Computed values

| Compound | Symmetry | Case | lab value | Theory | Remark | Volume [Å³/atom] |
|---|---|---|---|---|---|---|
| C2H6Hg2O6S2 | C2/c | at 6 GPa | - | r2SCAN+D4 | - | 10.3 |
| Pd (palladium) | - | (111) in-plane biaxial strain of -1.5% | unstrained Pd (Fm-3m): volume 14.75 Å³/atom (diffraction) | PBEsol | - | 14.3 |
| Sc5Cu4Al | P4/mmm | +1.5% uniaxial strain along [100] | - | HSE06 | - | 17.9 |
| Al8Nb | I4/mmm | - | - | PBEsol | - | 16.2 |
| C16H8N2 | P-1 | at 3 GPa | C16H8N2 (P-1) at ambient pressure: volume 10.38 Å³/atom (103 K, diffraction) | PET-OMat-S+D3(BJ) (machine-learned potential) | - | 8.8 |
| HfAg3NaTe4 | P-43m | - | - | PBEsol | - | 31.1 |
| BiCrTe2 | R-3m | - | - | r2SCAN | - | 30.1 |
| HgMg3TeSe3 | R3m | - | - | PET-OMat-S (machine-learned potential) | - | 29.5 |
| Al8GaInAs4P6 | Pm | - | - | PBEsol | - | 21.8 |
| Mg2GaSbN4 | Pmc21 | - | - | r2SCAN | - | 12.9 |
| LuC2 (lutetium dicarbide) | C2/m | - | - | PET-OMat-S (machine-learned potential) | - | 12.3 |
| C22H12Te4 | P-1 | - | - | vdW-DF2 | doubtful: it relaxed to a cell whose proportions differ from the given one's by over 8% | 13.9 |
| Cu2AgCl4 | P-42m | at 2 GPa | - | PET-MAD-S 1.6 (machine-learned potential) | - | 21.8 |
| CdAs2 (cadmium diarsenide) | I4122 | (110) in-plane biaxial strain of +1% | - | LDA | - | 24.0 |
| ZnIrCrTi | F-43m | magnetic configuration: parallel | - | OFR2 | - | 13.9 |
| MnCdS2 | Cm | (100) in-plane biaxial strain of +0.5% | - | PBEsol | - | 22.4 |
| Ba2AgB2S6 | C2/m | - | - | r2SCAN | - | 23.3 |
| HfZn2SiO6 | R3 | - | - | r2SCAN | - | 10.1 |
| Sc4Rh8Zn2CdGa | I4/mmm | - | - | PET-OMat-S (machine-learned potential) | - | 15.6 |
| GePtS3Se | Pm | - | - | r2SCAN+rVV10 | - | 20.2 |
| Al6AuCuLa6Si4 | P-62m | - | - | r2SCAN | - | 22.4 |
| MgS (magnesium sulfide) | P3m1 | - | MgS (Fm-3m): volume 17.61 Å³/atom (diffraction) | PBEsol | - | 22.5 |
| Au2AgZn | P4/mmm | - | - | SevenNet-l3i5 (machine-learned potential) | - | 17.1 |
| Bi4Se3Te3 | R3m | - | - | GFN1-xTB (tight binding) | - | 27.7 |